Simulation summary

NiAs-type NiTe in P63/mmc, no. 194 by optB88-vdW → E_form -0.17 eV per atom [experiment: formation enthalpy -39 kJ/mol, or -0.2 eV/atom (298 K)]
WMo3S8, two-dimensional structure, +4.5% uniaxial strain along a shortest lattice vector, other dimensions held by HSE06@PBE → valence band maximum below the vacuum level 5.91 eV
orthorhombic HgZn2SeTe2 in Imm2, no. 44 by HSE06@PBE → theoretical min. direct gap 1.069 eV
trigonal ZrSiO4 in P321, no. 150 by SevenNet-0 (machine-learned potential) → V/N 20.7 Å³ per atom [experiment: ZrSiO4 (I41/amd): volume 10.94 Å³/atom (diffraction)]
orthorhombic Ru4IrNi3 in Fmm2, no. 42, -1% biaxial strain in the (010) plane by PET-OMat-S (machine-learned potential) → E_strained − E_unstrained 3.905 meV/atom, mean in-plane normal stress in the tension-positive convention -4.961 GPa
tetragonal GeSi9 in I-4m2, no. 119 by GFN1-xTB (tight binding) (remark: without LO-TO splitting) → maximum zone-center phonon frequency (no LO-TO splitting) 440 cm-1
tetragonal HfTiN2 in P4/mmm, no. 123, +2% biaxial strain in the (001) plane, other dimensions held by revPBE (remark: doubtful) → E_strained − E_unstrained 15.87 meV/atom
ReNbTe4 in P3m1, at 6 GPa by rev-vdW-DF2 → cell parameter a 3.479 Å, lattice parameter c 13.15 Å, mass density 9.512 g/cm3, mean NN distance 2.731 Å, minimum distance from Nb to its nearest neighbors 2.759 Å, longest Nb bond length in the first coordination shell 2.764 Å
tetragonal In3PAs2 in I-4m2, no. 119 by PBEsol → E_form -0.20 eV per atom
RuFe2Pd in P4/mmm, +1.5% biaxial strain in the (100) plane by WC (remark: not the ground state) → magnetic moment 1.68 μB/atom
Ge5Si in Imm2, -0.75% biaxial strain in the (001) plane by PBEsol (remark: doubtful: the gap is so narrow that the bands may be inverted) → directional harmonic mean hole mass ⟨1/mh*⟩⁻¹ 0.067 m_0
tetragonal Sr2ZrRuO6 in I4/m, no. 87 by PBEsol → density of states within about 0.2 eV of the Fermi energy 0.271 states/eV per atom, spin polarization near the Fermi level -96.14 %, maximum spin magnetic moment on a single atom 1.079 μ_B